DFT results

Formula & Symmetry & measured & Theory & Remark & Top optical phonon [cm⁻¹] \\
\hline
C5H6BiCl4N & Cc & - & r²SCAN+rVV10 & without LO-TO splitting & 3373 \\
CuInS2 & R3m & CuInS2 (I-42d): highest zone-centre phonon 328 cm⁻¹ (infrared spectroscopy) & r2SCAN meta-GGA & has imaginary modes; without LO-TO splitting & 331 \\
PbCN2 & Pnma & - & r²SCAN+rVV10 & without LO-TO splitting & 2012 \\
Sc3Ti5N8 & R-3m & - & r2SCAN meta-GGA & without LO-TO splitting & 647 \\
K2(HF)4(HF2)F & P2_1/c & - & r2SCAN meta-GGA & without LO-TO splitting & 3188 \\
MgHgSe2 & R3m & - & r²SCAN+rVV10 & without LO-TO splitting & 276 \\
Ba2PrSbO6 & R-3 & - & r2SCAN meta-GGA & without LO-TO splitting & 735 \\
Tl2SrO4 & Pnma & - & r2SCAN meta-GGA & without LO-TO splitting & 541 \\
YSbO4 & P-1 & - & r2SCAN meta-GGA & without LO-TO splitting & 785 \\
AgPb4O4Cl & P4/n & - & r²SCAN+rVV10 & without LO-TO splitting & 555 \\
ZnAl2SeS3 & P1 & - & r2SCAN meta-GGA & without LO-TO splitting & 440 \\
γ-TiAl & P4/mmm & - & r2SCAN meta-GGA & without LO-TO splitting & 312 \\
CrZr6I12 & R-3 & - & r²SCAN+rVV10 & without LO-TO splitting & 375 \\
TlSmTe2 & R-3m & - & r²SCAN+rVV10 & without LO-TO splitting & 143 \\
Tl2HgSiSe4 & I-42m & - & r²SCAN+rVV10 & without LO-TO splitting & 395 \\
Ta2Co2GaSb & I-42d & - & r2SCAN meta-GGA & without LO-TO splitting & 310 \\
Sn(SeO3)2 & Pa-3 & - & r2SCAN meta-GGA & without LO-TO splitting & 876 \\
Sc6IrTe2 & P-62m & - & r2SCAN meta-GGA & has imaginary modes; without LO-TO splitting & 270 \\
Sr8RhSi2O14 & C2 & - & r2SCAN meta-GGA & without LO-TO splitting & 939 \\
Ba3SrCo4O12 & Pmm2 & - & r²SCAN+U & has imaginary modes; without LO-TO splitting & 667 \\
D022 VPt3 & I4/mmm & - & r2SCAN meta-GGA & without LO-TO splitting & 187 \\
La3Ga5SiO14 & P3 & - & r2SCAN meta-GGA & without LO-TO splitting & 958 \\
MgTi2O5 & P2_1 & MgTi2O5 (alloy, Cmcm): highest zone-centre phonon 784.4 cm⁻¹ (Raman) & r2SCAN meta-GGA & without LO-TO splitting & 834 \\
Fe2Ti2O7 & C2/m & - & r²SCAN+U & without LO-TO splitting & 909 \\